We ran DFT (PBEsol) on ordered InAl0.5Ga0.5O3 (R3, rhombohedral) and found that its calculated smallest direct gap is 2.034 eV.
We ran HSE06 hybrid DFT on ordered Si0.25Ge0.75 (P-4m2, tetragonal) (-3% biaxial strain in the (001) plane, other dimensions held) and found that its calculated smallest direct gap is 1.260 eV.
When ordered K0.5Li0.5TaO3 (R32, rhombohedral) is calculated with HSE06@PBE, the calculated smallest direct gap is 4.391 eV.
When ordered CdS0.5Se0.5 (P3m1, trigonal) (+1% uniaxial strain along [0001]) is calculated with HSE06 hybrid DFT, the calculated smallest direct gap is 1.761 eV.
We ran HSE03 on cubic perovskite sodium antimonate and found that its calculated smallest direct gap is 2.159 eV. In experiments on NaSbO3 (ilmenite, R-3), the band gap is 3.6 eV.
We ran DFT (PBE) on wurtzite gallium phosphide and found that its calculated smallest direct gap is 1.268 eV. In the lab, GaP (wurtzite, P63mc) shows a band gap of 2.13 eV (nanostructure, 4 K).
We ran DFT (PBEsol) on a 2D form of Ga1 S3 Sb1 and found that its calculated smallest direct gap is 1.403 eV.
We ran HSE06@PBE on ZnIn2Te4 (I-4) (+1% biaxial strain in the (001) plane, other dimensions held) and found that its calculated smallest direct gap is 1.638 eV. Experiment gives unstrained ZnIn2Te4 (I-4) a smallest direct gap of 1.87 eV (reflectivity).
When ZrGeO4 (zirconium germanate) (Cmmm, orthorhombic) is calculated with GLLB-SC, the calculated smallest direct gap is 3.671 eV.
We ran AM05 on ordered Cd0.25Zn0.75S0.5Se0.5 (P3m1, trigonal) (+2.4% uniaxial strain along [1-100], other dimensions held) and found that its calculated smallest direct gap is 0.643 eV.
We ran HSE06@PBE on Bi5 Sb3 Se12 (Pm, monoclinic) (+1.8% shear strain between [100] and [010]) and found that its calculated smallest direct gap is 1.473 eV.
We ran mBJ on monoclinic zirconium dioxide (P2_1/c, monoclinic) and found that its calculated smallest direct gap is 4.808 eV. Experiment gives it a smallest direct gap of 5.3 eV (monoclinic, electron energy loss spectroscopy).
When HfTi3O8 (P2) is calculated with DFT (PBEsol), the calculated smallest direct gap is 2.676 eV.
We ran DFT (PBE) on ordered Ta1.5Nb0.5O5 (Pmm2, orthorhombic) (+2% biaxial strain in the (100) plane, other dimensions held) and found that its calculated smallest direct gap is 2.318 eV.
We ran PBEsol+SOC on La2TaNbO8 (C2) (-2.25% biaxial strain in the (100) plane) and found that its calculated smallest direct gap is 3.812 eV.
We ran r2SCAN+D3(BJ) on Sr6GaN5 (P63/mcm) and found that its calculated smallest direct gap is 0.500 eV.
When ordered Rb0.75Cs0.25Cl0.75I0.25 (Pm-3m, cubic) (+2% uniaxial strain along [110]) is calculated with HSE06@PBE, the calculated smallest direct gap is 5.356 eV.
When spinel CdAl2O4 (Fd-3m) (-1.6% uniaxial strain along [001]) is calculated with HSE06@PBE, the calculated smallest direct gap is 4.412 eV.
When HfGeO4 (hafnium germanate) (P2_1/c, monoclinic) is calculated with HSEsol, the calculated smallest direct gap is 4.003 eV.
We ran HSE06@PBE on a 2D form of Bi1 Sb1 Te3 (+0.8% biaxial strain in its plane) and found that its calculated smallest direct gap is 1.361 eV.
When ordered Si0.5Ge0.5 (Pmna, orthorhombic) (+4.5% shear strain between [100] and [010]) is calculated with GW (G₀W₀@PBE), the calculated smallest direct gap is 0.869 eV.
We ran mBJ on ordered Hf0.5Ti0.5O2 (Pc, monoclinic) (on the lattice of HfZrO4) and found that its calculated smallest direct gap is 3.821 eV.
We ran LDA (VWN) on ordered MoS1.25Se0.75 (Pm, monoclinic) (-2.4% biaxial strain in the (001) plane) and found that its calculated smallest direct gap is 1.010 eV.
We ran HSE06@PBE on defect chalcopyrite mercury gallium selenide (+0.75% uniaxial strain along [001]) and found that its calculated smallest direct gap is 1.793 eV. In the lab, unstrained HgGa2Se4 (thiogallate, I-4) shows a smallest direct gap of 1.95 eV (300 K, optical).
When SeO2 (selenium dioxide) (Pmc2_1, orthorhombic) (+1% biaxial strain in the (001) plane) is calculated with PBEsol+D3(BJ), the calculated smallest direct gap is 3.436 eV.
When matlockite-type CaFI (P4/nmm, tetragonal) is calculated with HSE06 hybrid DFT, the calculated smallest direct gap is 5.439 eV.
We ran GW (G₀W₀@PBE) on rock salt barium telluride (-3% uniaxial strain along [111]) and found that its calculated smallest direct gap is 2.843 eV.
We ran DFT (PBE) on BaSrF4 (P4/nmm) and found that its calculated smallest direct gap is 6.962 eV.
We ran HSE06@PBE on Be1 S1 Te1 Zn1 (Cm, monoclinic) (-1.6% biaxial strain in the (001) plane) and found that its calculated smallest direct gap is 2.529 eV.
We ran DFT (PBE) on ordered Mo0.5W0.5O3 (P4/mmm, tetragonal) and found that its calculated smallest direct gap is 0.231 eV.
We ran DFT (PBEsol) on Ba2SeS (P4/mmm) (+3.6% biaxial strain in the (001) plane) and found that its calculated smallest direct gap is 1.858 eV.
When Sb6 Se5 Te1 (P3m1, trigonal) is calculated with HSE06 hybrid DFT (remark: doubtful: the step to a band edge, which was taken from another method's bands, may not hold here), the calculated smallest direct gap is 0.322 eV.